DFT results

We ran MACE-MPA-0 (machine-learned potential) on GaTi$_{2}$Mg [I$\bar{4}$m2, tetragonal] and found that its c$_{44}$ is 47.63 GPa and its VRH Poisson's ratio is 0.334.
When RhBaO$_{6}$Cl [P312, trigonal] is calculated with DFT-PBEsol, the c$_{44}$ is 36.02 GPa, the VRH Poisson's ratio is 0.306, the longitudinal sound velocity v$_{l}$ (polycrystalline) is 5.598 km s⁻¹, the polycrystalline transverse sound velocity is 2.961 km s⁻¹ and the Debye temperature (elastic) is 411.6 K.
When Sn$_{2}$Cu$_{2}$CeLa [P$\bar{6}$m2, hexagonal] is calculated with MACE-MPA-0 (machine-learned potential), the c$_{44}$ is 44.08 GPa, the VRH Poisson's ratio is 0.248, the longitudinal sound velocity v$_{l}$ (polycrystalline) is 3.796 km s⁻¹, the polycrystalline transverse sound velocity is 2.198 km s⁻¹ and the Debye temperature (elastic) is 250.5 K.
We ran PET-MAD-S 1.6 (machine-learned potential) on Y$_{5}$SeP$_{4}$ [R$\bar{3}$m, rhombohedral] and found that its c$_{44}$ is 64.64 GPa, its VRH Poisson's ratio is 0.222, its longitudinal sound velocity v$_{l}$ (polycrystalline) is 5.559 km s⁻¹, its polycrystalline transverse sound velocity is 3.325 km s⁻¹ and its Debye temperature (elastic) is 383.5 K.
We ran MACE-MPA-0 (machine-learned potential) on GaNiCo$_{8}$Ta$_{2}$ [P3m1, trigonal] and found that its c$_{44}$ is 50.79 GPa, its VRH Poisson's ratio is 0.356, its longitudinal sound velocity v$_{l}$ (polycrystalline) is 5.154 km s⁻¹, its polycrystalline transverse sound velocity is 2.437 km s⁻¹ and its Debye temperature (elastic) is 353.9 K.
We ran PET-OMAD-S (machine-learned potential) on GaTa$_{3}$C$_{2}$ [P6$_{3}$/mmc, hexagonal] and found that its c$_{44}$ is 149.8 GPa, its VRH Poisson's ratio is 0.276, its longitudinal sound velocity v$_{l}$ (polycrystalline) is 5.162 km s⁻¹, its polycrystalline transverse sound velocity is 2.871 km s⁻¹ and its Debye temperature (elastic) is 405.0 K.
In experiments on TlInSe2 (I4/mcm), the C44 is 11.88 GPa (single crystal, ultrasonic pulse-echo overlap). We ran PET-OMAD-S (machine-learned potential) on tetragonal thallium indium selenide and found that its c$_{44}$ is 12.37 GPa, its VRH Poisson's ratio is 0.277, its longitudinal sound velocity v$_{l}$ (polycrystalline) is 2.560 km s⁻¹, its polycrystalline transverse sound velocity is 1.422 km s⁻¹ and its Debye temperature (elastic) is 156.9 K.
When V7Cu [I4/mmm] is calculated with MACE-MPA-0 (machine-learned potential), the c$_{44}$ is 42.66 GPa, the VRH Poisson's ratio is 0.367, the longitudinal sound velocity v$_{l}$ (polycrystalline) is 5.738 km s⁻¹, the polycrystalline transverse sound velocity is 2.631 km s⁻¹ and the Debye temperature (elastic) is 374.5 K.
When In$_{3}$Zn$_{3}$Ag$_{2}$ [R32, rhombohedral] (constrained to the Ag$_{2}$Zn$_{3}$Al$_{3}$ lattice) is calculated with PET-OMat-S (machine-learned potential), the c$_{44}$ is 55.88 GPa, the VRH Poisson's ratio is 0.360, the longitudinal sound velocity v$_{l}$ (polycrystalline) is 4.619 km s⁻¹, the polycrystalline transverse sound velocity is 2.162 km s⁻¹ and the Debye temperature (elastic) is 285.2 K.
When ZrHf$_{4}$S$_{6}$Se$_{4}$ [P3m1, trigonal] is calculated with PET-OMat-S+D3(BJ) (machine-learned potential), the c$_{44}$ is 15.00 GPa and the VRH Poisson's ratio is 0.219.
We ran MACE-MPA-0 (machine-learned potential) on Ta2Nb2VC5 [R3m] and found that its c$_{44}$ is 223.4 GPa, its VRH Poisson's ratio is 0.256, its longitudinal sound velocity v$_{l}$ (polycrystalline) is 7.675 km s⁻¹, its polycrystalline transverse sound velocity is 4.395 km s⁻¹ and its Debye temperature (elastic) is 655.5 K.
When Pd$_{4}$Fe$_{3}$ [R3, rhombohedral] is calculated with EAM (force field), the c$_{44}$ is 43.54 GPa, the VRH Poisson's ratio is 0.374, the longitudinal sound velocity v$_{l}$ (polycrystalline) is 4.912 km s⁻¹, the polycrystalline transverse sound velocity is 2.206 km s⁻¹ and the Debye temperature (elastic) is 311.3 K.
When Mg$_{5}$Se$_{4}$Te [I4/mmm, tetragonal] is calculated with MACE-MPA-0 (machine-learned potential), the c$_{44}$ is 37.81 GPa, the VRH Poisson's ratio is 0.233, the longitudinal sound velocity v$_{l}$ (polycrystalline) is 5.006 km s⁻¹, the polycrystalline transverse sound velocity is 2.953 km s⁻¹ and the Debye temperature (elastic) is 347.4 K.
We ran PET-OMat-S (machine-learned potential) on YFeIn5 [P4/mmm] (remark: not the ground state) and found that its c$_{44}$ is 31.21 GPa, its VRH Poisson's ratio is 0.238, its longitudinal sound velocity v$_{l}$ (polycrystalline) is 3.468 km s⁻¹, its polycrystalline transverse sound velocity is 2.034 km s⁻¹ and its Debye temperature (elastic) is 235.7 K.
We ran DFT-PBEsol on CuCo$_{4}$Ti [F$\bar{4}$3m, cubic] and found that its c$_{44}$ is 95.25 GPa, its maximum spin magnetic moment on a single atom is 1.125 μB, its VRH Poisson's ratio is 0.308, its longitudinal sound velocity v$_{l}$ (polycrystalline) is 6.005 km s⁻¹, its polycrystalline transverse sound velocity is 3.164 km s⁻¹ and its Debye temperature (elastic) is 467.1 K.
We ran MACE-MPA-0 (machine-learned potential) on SrAl2P2 [P63/mmc] and found that its c$_{44}$ is 45.17 GPa, its VRH Poisson's ratio is 0.242, its longitudinal sound velocity v$_{l}$ (polycrystalline) is 6.540 km s⁻¹, its polycrystalline transverse sound velocity is 3.813 km s⁻¹ and its Debye temperature (elastic) is 444.0 K.
When CdTi$_{4}$C$_{2}$As [P$\bar{6}$m2, hexagonal] is calculated with SevenNet-0 (machine-learned potential), the c$_{44}$ is 53.93 GPa, the VRH Poisson's ratio is 0.313, the longitudinal sound velocity v$_{l}$ (polycrystalline) is 5.766 km s⁻¹, the polycrystalline transverse sound velocity is 3.007 km s⁻¹ and the Debye temperature (elastic) is 411.0 K.
When Pd$_{2}$Co$_{3}$Si$_{5}$ [P4/mmm, tetragonal] is calculated with PET-OMat-S (machine-learned potential), the c$_{44}$ is 5.26 GPa, the VRH Poisson's ratio is 0.459, the longitudinal sound velocity v$_{l}$ (polycrystalline) is 4.989 km s⁻¹, the polycrystalline transverse sound velocity is 1.380 km s⁻¹ and the Debye temperature (elastic) is 203.8 K.
We ran SevenNet-0 (machine-learned potential) on AlYSc$_{2}$O$_{6}$ [R$\bar{3}$, rhombohedral] and found that its c$_{44}$ is 55.71 GPa, its VRH Poisson's ratio is 0.276, its longitudinal sound velocity v$_{l}$ (polycrystalline) is 7.692 km s⁻¹, its polycrystalline transverse sound velocity is 4.279 km s⁻¹ and its Debye temperature (elastic) is 618.1 K.
When Ni$_{2}$La$_{3}$N$_{3}$P$_{2}$ [I4/mmm, tetragonal] is calculated with MACE-MPA-0 (machine-learned potential), the c$_{44}$ is 70.08 GPa, the VRH Poisson's ratio is 0.255, the longitudinal sound velocity v$_{l}$ (polycrystalline) is 5.533 km s⁻¹, the polycrystalline transverse sound velocity is 3.173 km s⁻¹ and the Debye temperature (elastic) is 420.3 K.
When MgPt5Sn [P4/mmm] is calculated with PET-OMat-S (machine-learned potential), the c$_{44}$ is 68.87 GPa, the VRH Poisson's ratio is 0.332, the longitudinal sound velocity v$_{l}$ (polycrystalline) is 3.982 km s⁻¹, the polycrystalline transverse sound velocity is 1.999 km s⁻¹ and the Debye temperature (elastic) is 257.5 K.
When RbSbTe$_{2}$ [R3m, rhombohedral] is calculated with PET-OMat-S (machine-learned potential), the c$_{44}$ is 13.68 GPa, the VRH Poisson's ratio is 0.288, the longitudinal sound velocity v$_{l}$ (polycrystalline) is 2.856 km s⁻¹, the polycrystalline transverse sound velocity is 1.559 km s⁻¹ and the Debye temperature (elastic) is 153.2 K.
Experimentally, Pd (fcc, Fm-3m) has a Poisson's ratio of 0.39 (298 K, annealed), a longitudinal speed of sound of 4540 m/s (293 K) and a transverse speed of sound of 1900 m/s, or 1.9 km/s. Experimentally, Pd (phase not stated) has a Debye temperature of 274 K (low temperature limit). When dhcp palladium is calculated with MEAM (force field), the c$_{44}$ is 41.63 GPa, the VRH Poisson's ratio is 0.379, the longitudinal sound velocity v$_{l}$ (polycrystalline) is 4.694 km s⁻¹, the polycrystalline transverse sound velocity is 2.075 km s⁻¹ and the Debye temperature (elastic) is 284.6 K.
We ran PET-MAD-S 1.6+D3(BJ) (machine-learned potential) on Al$_{2}$HgPo$_{4}$ [I$\bar{4}$, tetragonal] and found that its c$_{44}$ is 20.62 GPa, its VRH Poisson's ratio is 0.297, its longitudinal sound velocity v$_{l}$ (polycrystalline) is 2.531 km s⁻¹, its polycrystalline transverse sound velocity is 1.360 km s⁻¹ and its Debye temperature (elastic) is 138.4 K.
When Tl$_{2}$PtF$_{6}$ [P$\bar{3}$m1, trigonal] is calculated with PET-MAD-S 1.6 (machine-learned potential), the c$_{44}$ is 11.37 GPa, the VRH Poisson's ratio is 0.310, the longitudinal sound velocity v$_{l}$ (polycrystalline) is 2.478 km s⁻¹, the polycrystalline transverse sound velocity is 1.300 km s⁻¹ and the Debye temperature (elastic) is 170.2 K.
We ran MACE-MPA-0 (machine-learned potential) on MnLaNP [P4/nmm, tetragonal] and found that its c$_{44}$ is 79.76 GPa, its VRH Poisson's ratio is 0.301, its longitudinal sound velocity v$_{l}$ (polycrystalline) is 6.056 km s⁻¹, its polycrystalline transverse sound velocity is 3.233 km s⁻¹ and its Debye temperature (elastic) is 439.1 K.
When Cd$_{2}$Hg$_{2}$S$_{2}$TeSe [P4/mmm, tetragonal] is calculated with PET-MAD-S 1.6 (machine-learned potential), the c$_{44}$ is 23.26 GPa, the VRH Poisson's ratio is 0.327, the longitudinal sound velocity v$_{l}$ (polycrystalline) is 3.450 km s⁻¹, the polycrystalline transverse sound velocity is 1.749 km s⁻¹ and the Debye temperature (elastic) is 203.8 K.
When PtLi8 [I4/mmm] is calculated with PET-OMAD-S (machine-learned potential), the c$_{44}$ is 14.63 GPa, the VRH Poisson's ratio is 0.266, the longitudinal sound velocity v$_{l}$ (polycrystalline) is 3.646 km s⁻¹, the polycrystalline transverse sound velocity is 2.060 km s⁻¹ and the Debye temperature (elastic) is 266.9 K.
We ran MACE-MPA-0 (machine-learned potential) on CrPbF$_{6}$ [I4/m, tetragonal] (remark: doubtful) and found that its c$_{44}$ is 10.48 GPa, its VRH Poisson's ratio is 0.235, its longitudinal sound velocity v$_{l}$ (polycrystalline) is 3.999 km s⁻¹, its polycrystalline transverse sound velocity is 2.355 km s⁻¹ and its Debye temperature (elastic) is 282.8 K.
When Zr$_{3}$HfS$_{6}$Se$_{2}$ [R$\bar{3}$m, rhombohedral] (constrained to the TiZr$_{3}$S$_{6}$Se$_{2}$ lattice) is calculated with MACE-MPA-0+D3(BJ) (machine-learned potential), the c$_{44}$ is 29.65 GPa, the VRH Poisson's ratio is 0.283, the longitudinal sound velocity v$_{l}$ (polycrystalline) is 4.348 km s⁻¹, the polycrystalline transverse sound velocity is 2.393 km s⁻¹ and the Debye temperature (elastic) is 281.7 K.
When ZnSnS$_{2}$ [P$\bar{3}$m1, trigonal] is calculated with DFT-PBEsol, the c$_{44}$ is 31.00 GPa, the VRH Poisson's ratio is 0.322, the longitudinal sound velocity v$_{l}$ (polycrystalline) is 4.589 km s⁻¹, the polycrystalline transverse sound velocity is 2.350 km s⁻¹ and the Debye temperature (elastic) is 290.0 K.
When MnPt$_{5}$ [P4/mmm, tetragonal] is calculated with PET-OMat-S (machine-learned potential) (remark: not the ground state), the c$_{44}$ is 78.06 GPa, the VRH Poisson's ratio is 0.347, the longitudinal sound velocity v$_{l}$ (polycrystalline) is 3.716 km s⁻¹, the polycrystalline transverse sound velocity is 1.800 km s⁻¹ and the Debye temperature (elastic) is 242.7 K.